Calculated properties

| Formula | Symmetry | Case | Method | Remark | Result | observed |
|---|---|---|---|---|---|---|
| ordered Cd₀.₅Zn₀.₅Te | Pna2₁ | -2.4% uniaxial strain along [001] | HSE06 hybrid DFT | - | calculated lowest direct bandgap 1.908 eV | - |
| O1-nickel dioxide | - | +3% uniaxial strain along [0001], other dimensions held | optB86b-vdW | doubtful: it relaxed to a cell whose proportions differ from the given one's by over 8% | calculated lowest direct bandgap 1.046 eV | - |
| CoSbS₃ | C2/m | - | DFT-LDA | doubtful: the gap is so narrow that the bands may be crossed or inverted | calculated lowest direct bandgap 0.196 eV | - |
| Sn₄PbO₉ | C2 | - | GW (G₀W₀@HSE06) | - | calculated lowest direct bandgap 4.980 eV | - |
| ordered Cs₀.₅Rb₀.₅O | C2/c | on the lattice of CsKO2 | HSE06 hybrid DFT | - | calculated lowest direct bandgap 3.554 eV; hole effective mass mh* harmonically averaged over directions 3.562 mₑ | - |
| COTe | R3m | - | HSE06+D3 | - | calculated lowest direct bandgap 4.150 eV; hole effective mass mh* harmonically averaged over directions 1.735 mₑ; arithmetic mean of the Voigt and Reuss shear moduli 2.62 GPa; polycrystalline Young's modulus (Hill) 6.44 GPa; elastic stiffness c11 5.85 GPa; elastic stiffness c12 1.83 GPa | - |
| Ba₄AsTe₂Br | I4/mmm | on the lattice of Ba4SbTe2Br | r2SCAN+D3(BJ) | - | calculated lowest direct bandgap 1.252 eV | - |
| barium zincate | P3₁21 | - | DD-RSH-CAM | - | calculated lowest direct bandgap 5.250 eV | - |
| Hg4Zn2S3Te3 | P3m1 | at 3 GPa | r2SCANh | doubtful: the run may have ended in a false, metastable or unconverged electronic or spin state | calculated lowest direct bandgap 0.279 eV | - |
| naphthalene (C₁₀H₈) | - | - | r2SCAN+rVV10 | - | calculated lowest direct bandgap 3.281 eV | band gap 5.0 eV (lower end of the quoted range of measured gaps) |
| ScCsTe₂ | P6₃/mmc | - | evGW@r2SCAN | - | calculated lowest direct bandgap 3.133 eV | - |
| NbLaBa₂O₆ | C2/m | +1.5% shear strain between [010] and [100] | SCAN+rVV10 | - | calculated lowest direct bandgap 3.733 eV | - |